Experiment gives unstrained La2O3 (Ia-3) a volume of 18.62 Å³/atom (diffraction). A-type lanthanum(III) oxide (biaxially strained by -3% in the (0001) plane) was studied in PBE+D3(BJ), where its V/N equals 16.0 Å3/atom.
A two-dimensional crystal of TiVO4 was studied in DFT (PBEsol), where its D(E) averaged from about 0.2 eV below to about 0.2 eV above EF equals 0.566 states/eV per atom and its spin polarization near EF equals 99.89 %.
wurtzite carborundum (biaxially strained by -0.75% in the (10-10) plane) was studied in Vashishta (force field), where its ΔE vs. the undeformed cell equals 1.560 meV per atom and its average of the two in-plane principal stresses (tension taken as positive) equals -3.300 GPa.
A two-dimensional crystal of indium(II) selenide was studied in r2SCAN meta-GGA, where its ionization potential equals 6.22 eV.
CuPbO2 [P4mm] (P = 3 GPa) was studied in DFT (PBEsol) (remark: doubtful), where its D(E) averaged from about 0.2 eV below to about 0.2 eV above EF equals 0.315 states/eV per atom.
Within AM05, TaNi2 [I4/mmm] (remark: doubtful: it includes the strain energy of another functional's geometry) is found to have an E_f of -0.32 eV/atom.
lanthanum yttriate [P3m1] (P = 2.5 GPa) was studied in GW (G₀W₀@PBE), where its calculated smallest direct gap equals 6.277 eV.
hexagonal molybdenum(IV) telluride ((0001) in-plane biaxial strain of +2%, no out-of-plane cell relaxation) was studied in DFT-LDA, where its lowest Γ-point phonon frequency excluding acoustic modes (imaginary reported as negative) equals 23.46 cm-1.